Computed values

formula, symmetry, system, method, calculated energy gap [eV], observed
VCo, No. 221, -, MS-B86bl, 0.00, -
Ag2CdSnTe4, I-42m, -, HSE06, 0.61, -
Pb3Sn2Se4Te, No. 160, -, HSE03, 0.31, -
HfZr2SiC4, No. 156, "+1.5% equibiaxial strain in (11-20), other strain components zero", HSE06, 1.37, -
1T-tantalum disulphide, -, -, GW (G₀W₀@PBEsol), 0.00, -
TaWV2S8, No. 25, -, r²SCAN+D3(BJ), 0.00, -
B2 IrAl, Pm-3m, +0.75% biaxial strain in the (110) plane, HSE06, 0.00, -
Sn3Si6C, No. 44, at 4 GPa, HSE06, 0.00, -
NiCuAl2, No. 119, -, vdW-DF3-opt1, 0.00, -
La2Pd2SnAs, P-6m2, -, HSE06, 0.00, -
CsKH2S2, Pm, -, HISS, 4.60, -
ScGaAl2N4, No. 65, -, optB88-vdW, 2.21, -
Hf3Ti6CN2, No. 12, -, HSE06, 0.00, -
SiP (silicon monophosphide), No. 164, -, optB88-vdW, 0.31, SiP (Cmc21): band gap = 1.71 eV
fluorite-type barium dibromide, -, -, DD-RSH-CAM+SOC, 7.27, -
BaIrNiZn, R3m, -, r2SCAN, 0.00, -